Simulation summary

Within PBE+D3(BJ), ZrI4 (C2/c) (-1.5% biaxial strain in the (001) plane) is found to have a total energy per atom referenced to zero strain of 1.397 meV/atom and an avg. in-plane stress (+ = tension) of -0.390 GPa. TaNb2CN2 (Immm) ((001)-plane biaxial strain: -1.5%) was studied in MACE-MPA-0 (machine-learned potential), where its volume equals 11.0 Å3/atom. Within DFT-PBEsol, NaYF4 (sodium yttrium fluoride) (R-3m) is found to have an electron band mass of 0.56 m_e. Ge3Si2C (Imm2) (uniaxially strained by +3% along [001]) was studied in GFN1-xTB (tight binding), where its N(E) within ~0.2 eV of EF equals 0.035 states/eV per atom, its total energy per atom referenced to zero strain equals 4.845 meV/atom and its tension-positive uniaxial stress equals 2.760 GPa. In experiments on YPO4 (I41/amd), the static permittivity is 8.1 (xenotime, natural mineral). Within DFT-PBEsol, xenotime YPO4 (I41/amd) is found to have a static dielectric constant of 9.0. Within DFT-r2SCAN, TiNbRu4IrAl3 (Amm2) is found to have a volume of 14.2 Å3/atom. Experiment gives unstrained MoS2 (2H, P63/mmc) a hole mass of 0.8 m_e (in the basal plane, 20 K, ARPES). 3R-MoS2 ((0001)-plane biaxial strain: -0.5%) was studied in DFT-PBE, where its direction-averaged hole mass mh (harmonic mean) equals 0.707 m_e. ordered Ge0.5Sn0.5TiC (P3m1) was studied in PET-MAD-S 1.6 (machine-learned potential), where its C44 equals 43.32 GPa.